Computed values

Within MACE-MPA-0 (machine-learned potential), Al3PAsSb (space group P3m1) is found to have a c44 of 28.65 GPa, a Hill-averaged Poisson ratio of 0.310 and a Vickers hardness (empirical model) of 4.746 GPa.
Within r²SCAN, the (100) surface of La3Sn7 (space group Cmmm) (6.8 Å thin film) is found to have a γ_surf of 0.83 J m-2.
Within r²SCAN, GeBi2Te4 (space group R3m) (remark: doubtful: it includes the strain energy of another functional's geometry) is found to have a formation energy of -0.17 eV atom⁻¹. As measured, GeBi2Te4 (R-3m) has a formation enthalpy of -114 kJ/mol.
Within PET-OMat-S (machine-learned potential), WTiMo2Te8 (space group Pm) (remark: doubtful: it includes the strain energy of another functional's geometry) is found to have a formation energy of -0.26 eV atom⁻¹.
The (10-10) surface of hcp strontium (space group P63/mmc) (7.2 Å thin film) was studied in r2SCAN+D4 (remark: doubtful), where its density of states N(E) averaged over approximately EF ± 0.2 eV equals 1.330 states/eV per atom.
A (11-20) slab of CoAg (t ≈ 8 Å, outermost Ag atoms replaced with Cu) was studied in PBEsol, where its magnetic moment per atom equals 0.83 μ_B/atom.
The (001) surface of paratellurite (tellurium dioxide) (11.2 Å thin film) was studied in PBEsol, where its valence band maximum below the vacuum level equals 6.08 eV.
The (11-20) surface of ordered Hf0.5Zr0.5 (space group P-6m2) (6.4 Å thin film) was studied in r2SCAN+rVV10 (remark: doubtful: it includes the strain energy of another functional's geometry), where its γ_surf equals 2.08 J m-2.
Within RPBE, Sn_{As} in Li2MnCoAs2 (space group P-4m2) (with 12.5% tin) (remark: doubtful) is found to have a density of states N(E) averaged over approximately EF ± 0.4 eV of 0.513 states/eV per atom, a spin polarization near EF of 7.28 %, a total spin magnetic moment of the cell of 7.346 Bohr magnetons and a maximum spin magnetic moment on a single atom of 2.689 Bohr magnetons.
Within PBE, Ru3Rh (space group Pm-3m) (remark: doubtful) is found to have a ΔE_mix vs. Fm-3m Ru and Fm-3m Rh of -12.13 meV per atom.
The (110) surface of VB (space group Fm-3m) (6.1 Å film) was studied in PBE, where its work function equals 4.26 eV.
Within PBEsol+D3(BJ), the (11-20) surface of Al2CS (space group R3m) (6.9 Å thin film) is found to have an EA of 3.81 eV.
Within LDA, Sb substituting for Te (site 1 of 5) in ScGe2InTe5 (space group P3m1) (20% Sb) (remark: doubtful: the average over energy may be far from the value at the Fermi level itself, and can even change the other way) is found to have a density of states N(E) averaged over approximately EF ± 0.4 eV of 0.397 states/eV per atom.
Within PBE+D3(BJ), BiSb3SeTe5 (space group Cm) is found to have a calculated energy gap between occupied and unoccupied states of 0.103 eV.
The (11-20) surface of Cd2Be2S3Te (space group P3m1) (7.8 Å thin film) was studied in PBEsol, where its valence band maximum below the vacuum level equals 5.42 eV.
Within PBE, the (010) surface of β-silver telluride (space group P21/c) (4.5 Å thin film) is found to have a valence band maximum below the vacuum level of 4.29 eV.
The (110) surface of cubic BAs (space group F-43m) (5.1 Å film) was studied in PBE, where its mean nearest-neighbour (NN) spacing equals 2.054 angstrom, its slab thickness d between the centres of the outermost atoms equals 3.797 angstrom and its closest atom–atom distance equals 2.042 angstrom.
The (100) surface of Cd5SSe4 (space group Imm2) (4.3 Å film) was studied in r²SCAN, where its valence band maximum below the vacuum level equals 6.03 eV.
Within WC, V_{Zr}[0] in zirconium disilicide (space group Cmcm) (30 atoms per supercell) is found to have a density of states N(E) averaged over approximately EF ± 0.4 eV of 0.246 states/eV per atom.
A two-dimensional (2D) nanosheet of InGaSeTe (space group R3m) (2L) was studied in HSE06@PBE, where its calculated bandgap energy equals 0.87 eV.
Within HSE06@PBE, the (001) surface of rock-salt strontium oxide (space group Fm-3m) (12.8 Å thin film) is found to have a calculated direct band gap of 3.837 eV. In experiments on SrO (Fm-3m), the smallest direct gap is 5.79 eV (at X, at an unstated temperature, by optical measurements, on a single crystal).
The (110) surface of rutile (titanium dioxide) (12.9 Å thin film) was studied in LDA, where its valence band maximum below the vacuum level equals 7.71 eV. In the lab, it shows an ionisation energy of 8.2 eV ((110) face).
InAl4GaAs6 (space group P3m1) was studied in PBEsol, where its electron band mass equals 0.09 m_0.
Within rev-vdW-DF2, a two-dimensional (2D) nanosheet of boron nitride (space group P-6m2) (5L) is found to have a valence band maximum below the vacuum level of 5.95 eV.